Simulation summary

When unstrained AgInO2 (3-layer polytype, R-3m) is measured, the highest zone-centre phonon is 614 cm⁻¹ (powder, Raman). Within r2SCAN meta-GGA, 3R-AgInO₂ (uniaxial strain ∥ [11-20]: -1%) (remark: without LO-TO splitting) is found to have a highest phonon wavenumber at q = 0 (without LO–TO splitting) of 613 cm^-1.
Within HSE06 hybrid DFT, Zr₂Cd (space group P6₃/mmc) is found to have a calculated VBM–CBM gap of 0.00 eV.